DFT results

formula, symmetry, method, remark, result, experiment
triclinic SrCo2NbN3, "P1, triclinic", r2SCAN, -, largest atomic moment 1.81 μB; magnetisation 0.26 T; size of the spin polarisation at Fermi level 16 %; lead of parallel spins over the best other order -35.7 meV per magnetic atom, -
orthorhombic CoPd17Si9, "Amm2, orthorhombic", r2SCAN, the magnetic order is undecided, largest atomic moment 1.94 μB; magnetisation 0.06 T; size of the spin polarisation at Fermi level 4 %; lead of parallel spins over the best other order 1 meV per magnetic atom, -
orthorhombic CuHf2O5, "P212121, orthorhombic", r2SCAN, -, largest atomic moment 0.63 μB; magnetisation 0.00 T; lead of parallel spins over the best other order -33 meV per magnetic atom, -
rhombohedral Hf2NbFe, "R-3m, rhombohedral", r2SCAN, -, largest atomic moment 2.32 μB; magnetisation 0.00 T; size of the spin polarisation at Fermi level 0.00 %; lead of parallel spins over the best other order -30 meV per magnetic atom, -
tetragonal MnCuAs, "P4/nmm, tetragonal", r2SCAN+rVV10, -, largest atomic moment 3.43 μB; magnetisation 0.00 T; size of the spin polarisation at Fermi level 0.00 %; lead of parallel spins over the best other order -108 meV per magnetic atom, "MnCuAs (tetragonal Cu2Sb type, P4/nmm): ordered moment = 3.6 μB (film, for Mn, 300 K, neutron diffraction)"
NaLaCu2O4, I4/mmm, r2SCAN+U, -, largest atomic moment 0.55 μB; magnetisation 0.00 T, -
trigonal BiMnV2Te2, "P-3m1, trigonal", r2SCAN+rVV10, -, largest atomic moment 4.23 μB; magnetisation 0.35 T; size of the spin polarisation at Fermi level 75 %; lead of parallel spins over the best other order -59 meV per magnetic atom, -
tetragonal BaVO3, "I4/mcm, tetragonal", r2SCAN+U, -, largest atomic moment 0.78 μB; magnetisation 0.00 T; lead of parallel spins over the best other order -13 meV per magnetic atom, -
LaV3O6, Cmcm, r2SCAN+U, -, largest atomic moment 1.47 μB; magnetisation 0.00 T; lead of parallel spins over the best other order -74 meV per magnetic atom, -
CrRuO5, P-1, r2SCAN+rVV10, -, largest atomic moment 1.50 μB; magnetisation 0.03 T; size of the spin polarisation at Fermi level 26 %, -
orthorhombic NiFe2Se3, "Cmme, orthorhombic", r2SCAN+rVV10, -, largest atomic moment 3.01 μB; magnetisation 0.10 T; size of the spin polarisation at Fermi level 95 %; lead of parallel spins over the best other order -122 meV per magnetic atom, -
rhombohedral CuMgCrTe3, "R3m, rhombohedral", r2SCAN+rVV10, the magnetic order is undecided, largest atomic moment 3.33 μB; magnetisation 0.25 T; size of the spin polarisation at Fermi level 48 %; lead of parallel spins over the best other order 1 meV per magnetic atom, -